SrLa5Al3 in P63/mcm
functional: r2SCAN meta-GGA
interband imaginary permittivity ε″ at 0.5 eV: 52
interband imaginary permittivity ε″ at 0.75 eV: 37
interband imaginary permittivity ε″ at 1 eV: 38
interband imaginary permittivity ε″ at 1.25 eV: 35
interband imaginary permittivity ε″ at 1.5 eV: 30
interband imaginary permittivity ε″ at 2 eV: 21

CsLaCdBr6 in No. 163
functional: r2SCAN+rVV10
occupied Cd 4d band centre relative to the VBM: -6.69 eV
Br 4p PDOS per atom integrated over occupied states: 5.5
occupied Br 4p band centre relative to the VBM: -0.89 eV

Rb2CrTe3O12 in No. 166
functional: r2SCAN meta-GGA
heat of formation: -1.48 eV/atom

Ag6AuGe in No. 38
functional: r2SCAN meta-GGA
small-sphere absorption in water over the 400–700 nm range: 19 μm²/μm³
small-sphere absorption in water over the 700–1350 nm range: 2.6 μm²/μm³

Y4BiSbSe2 in No. 10
functional: r2SCAN+rVV10
small-sphere absorption in water over the 400–700 nm range: 13 μm²/μm³
small-sphere absorption in water over the 700–1350 nm range: 15 μm²/μm³

CoAl3 in No. 62
functional: r2SCAN meta-GGA
interband imaginary permittivity ε″ at 3 eV: 23
interband imaginary permittivity ε″ at 5 eV: 12

Zr4Fe in No. 87
functional: r2SCAN meta-GGA
shear modulus: 31.6 GPa
Young's modulus: 85.5 GPa
Poisson ratio: 0.35
density ρ: 6.81 g/cm3
bulk modulus: 95.4 GPa
universal elastic anisotropy (AU): 0.86

C8H14Cl4O5Sn2 in No. 2
functional: r2SCAN+rVV10
calculated smallest direct gap: 4.58 eV
calculated band gap with SOC: 4.58 eV

BiRhO3 in Pnma
functional: HSE06 hybrid DFT
calculated energy band gap: 1.71 eV
observed: band gap 1.3 eV (powder, diffuse reflectance)

YRhZn in No. 63
functional: r2SCAN meta-GGA
Y 4d partial density of states at the Fermi level per eV per Y atom: 0.73
Rh 4d partial density of states at the Fermi level per eV per Rh atom: 0.29
Zn 3d partial density of states at the Fermi level per eV per Zn atom: 0.012

Ba2Sr3Si4 in P21/c
functional: r2SCAN meta-GGA
V/N: 32.6 Å³ per atom

RbTbZnTe3 in No. 63
functional: r2SCAN+rVV10
energy separation between the two highest valence bands: 0.10 eV

K3Cu2Cl9 in No. 164
functional: r2SCAN meta-GGA
average partial charge on potassium by Bader partitioning: 0.89 e
average partial charge on copper by Bader partitioning: 1.10 e
average partial charge on chlorine by Bader partitioning: -0.54 e

BaPt4Zn9 in I4/mcm
functional: r2SCAN meta-GGA
minimum Pt–Zn interatomic distance: 2.55 angstrom
Zn–Zn nearest-neighbor distance: 2.57 angstrom
minimum Ba–Zn interatomic distance: 3.53 angstrom

KTlCaCl6 in No. 163
functional: r2SCAN+rVV10
principal EFG component Vzz at the K site: -0.076 ×10²¹ V/m²
asymmetry parameter η of the K EFG tensor: 0.00
K quadrupolar coupling constant CQ (absolute value): 0.111 MHz
highest-frequency K NQR line: 0.056 MHz
principal EFG component Vzz at the Tl site: -0.19 ×10²¹ V/m²
asymmetry parameter η of the Tl EFG tensor: 0.00

SrCaYBiO6 in P-1
functional: r2SCAN meta-GGA
elastic constant C11: 211 GPa
elastic constant C12: 103 GPa
elastic constant C13: 77.2 GPa
elastic constant C22: 237 GPa
elastic constant C23: 77.5 GPa
elastic constant C33: 227 GPa